How well do first-principles methods describe Ca2BiVO6 (Cmc21)?

### Static dielectric constant
| source | value | notes |
|---|---|---|
| r²SCAN | 12.3 | calculated |
| HSE | 11.8 | calculated |
| experiment | 11.9 | by microwave resonance, on a polycrystal |